Computed values

Ba4Sr3O2(O2)5 (I4/mmm); HSE06; calculated smallest direct gap: 3.70 eV; calculated fundamental gap including spin–orbit effects: 3.68 eV; ρ: 5.35 g/cc; energy above the lowest-energy combination of other phases: 34 meV/atom
BaIn2SiTeS5 (P3_1); HSE06+D3; calculated smallest direct gap: 2.62 eV; calculated fundamental gap including spin–orbit effects: 2.59 eV; ρ: 4.41 g/cc; energy above the lowest-energy combination of other phases: 52 meV/atom
NaReN2 (R3m); HSE06; calculated smallest direct gap: 2.69 eV; calculated fundamental gap including spin–orbit effects: 0.76 eV
Zn4Re2Te5O26 (P-3); HSEsol; calculated smallest direct gap: 2.70 eV; calculated fundamental gap including spin–orbit effects: 2.71 eV; ρ: 6.13 g/cc; energy above the lowest-energy combination of other phases: 60 meV/atom
lutetium orthovanadate (Cmcm); HSE06; calculated smallest direct gap: 4.86 eV; vs measured: LuVO4 (I41/amd): band gap = 3.8 eV (single crystal)
SrAg2GeS4 (I222); HSE06+D3; calculated smallest direct gap: 1.73 eV; ρ: 4.88 g/cc; vs measured: SrAg2GeS4 (tetragonal, I-42m): density = 4.688 g/cm³ (calculated from X-ray cell)
NaSrTaSiO6 (F-43m); HSE06; calculated smallest direct gap: 4.92 eV; calculated fundamental gap including spin–orbit effects: 4.81 eV; ρ: 6.45 g/cc; energy above the lowest-energy combination of other phases: 118 meV/atom
zinc diphosphide (P2_1/c); HSE06; calculated smallest direct gap: 1.55 eV; vs measured: ZnP2 (P43212): smallest direct gap = 2.46 eV (at an unstated temperature)